With DFT-r2SCAN, we obtain for Na₂PdF₄ (No. 14) an electronic permittivity by r2SCAN of 2.35.
With DFT-r2SCAN, we obtain for the cubic double perovskite Ba₂ScTaO₆ (111) surface a surface energy of 1.65 J/m2.
With DFT-HSE06, we obtain for Lu2MgTe4 (Fd-3m) a calculated band gap of 1.36 eV.
With DFT-r2SCAN, we obtain for the Hᵢ defect in Sc₂ZrNbN₄ (No. 123) a binding energy of one added H atom of -1.73 eV, a volume that one added H atom takes up of 3.5 Å³ and a change of the cell's net moment with one H atom added of 0.00 μB.
Calculations on theta-TaN (P-6m2) with DFT-r2SCAN yield a calculated band gap of 0.00 eV. In experiments on TaN (ε, hexagonal, P-62m), the band gap is 0 eV (a metal, no gap).
With DFT-PBE, we obtain for the (211) surface of B2 PdBe (Pm-3m) a surface energy of 1.78 J/m2.
With r2SCAN+D4, we obtain for ThTeO₄ (No. 29) a calculated band gap of 3.36 eV.
With the study of a defect (r2SCAN+rVV10, against HSE06's band edges), we obtain for the Hᵢ defect in Sr₂RhTaO₆ (No. 14) a formation energy of interstitial H⁺ at the valence-band top of -0.12 eV.
With DFT-r2SCAN, we obtain for the (100) surface of CaMgSi (Pnma) an ionization potential of 2.07 eV.
Calculations on isolated zirconium in 2-nm-thick HfO₂ atop 1.4-nm-thick SiO₂ with DFT-HSE06 yield a binding energy of 0.000 eV.
With HSE06+D3, we obtain for Tl₂CuGaS₃ (No. 8) a volume of 23.8 Å³/atom.
With DFT-r2SCAN, we obtain for InCl (No. 8) a formation energy of -0.94 eV/atom. When InCl (cubic, P213) is measured, the formation enthalpy is -186 kJ/mol, or -0.964 eV/atom.
With DFT-r2SCAN, we obtain for the SrNi₄Al (110) surface (No. 65) (ISPIN = 1) a surface energy of 1.40 J/m2.
With DFT-PBEsol, we obtain for the type-A NiSi₂/Si interface with a doping concentration of 3 × 10²⁰ cm⁻³ a work of separation of 2.60 J/m² and a Fermi level's depth in the slab's own bands of 0.00 eV.
Calculations on Y₂Ni₆In (No. 141) with DFT-r2SCAN yield a magnetic moment of 0.00 μB/atom.
With DFT-PBE, we obtain for IrSi (Cmcm) a volume of 13.8 Å³/atom. When IrSi (Pnma) is measured, the volume is 13.99 Å³/atom (diffraction).